Compound; Symmetry; System; Theory; Remark; Result; experiment
pyrite-type PdS2; Pa-3; -; r2SCAN meta-GGA; -; density of states within about 0.4 eV of the Fermi level 0.552 states/eV per atom; -
rhombohedral Bi; R-3m; Sb_Bi, with 6.25% antimony; DFT (PBEsol); doubtful; density of states within about 0.4 eV of the Fermi level 0.223 states/eV per atom; -
InAl2GaP4; Cm; -; DFT (PBE); -; "mean distance from Ga to its 4 nearest neighbours 2.412 Å; mean distance from Al to its 4 nearest neighbours 2.397 Å"; -
chalcopyrite ZnSiP2(110) surface; I-42d; 3.8 Å slab; r2SCAN meta-GGA; -; surface energy 0.79 J/m2; -
SiGe7; P3m1; neutral Ge vacancy (site 3 of 7), 72-atom cell; DFT-LDA; doubtful; "net spin moment of the cell 0.250 μB; largest spin moment on one atom 0.086 μB"; -
Cs2Mg2Br3I3; P-6m2; Ag_Mg, 1-in-6 replacement; r2SCAN meta-GGA; doubtful: it includes the strain energy of another functional's geometry; substitution energy 3.94 eV; -
low cristobalite (SiO2); -; (001) slab, 8.9 Å slab; PBE0@PBE; -; theoretical band gap 6.41 eV; bulk SiO2 (hexagonal, P3121): band gap 8.9 eV (direct)
Mg3BrCl5; -; isolated sheet; DFT (PBEsol); -; formation energy -1.88 eV/atom; -
CdCl2-type CoCl2; R-3m; sheet, 3 layers; HSE03; -; theoretical band gap 3.88 eV; CoCl2 (R-3m): band gap 3.9 eV (film, 1 layer, scanning tunnelling spectroscopy at low temperature)
β-PdCu; -; -; r2SCAN meta-GGA; doubtful; density of states within about 0.2 eV of the Fermi level 0.587 states/eV per atom; -
TiAl; Pmmm; In_Al (next to 7 Al and 5 Ti), 1-in-12 replacement; DFT (PBEsol); -; density of states within about 0.4 eV of the Fermi level 0.966 states/eV per atom; -
Rh2Ni3Al10; P4/mmm; -; DFT (PBEsol); -; "lattice constant a 4.170 Å; lattice constant c 13.45 Å"; -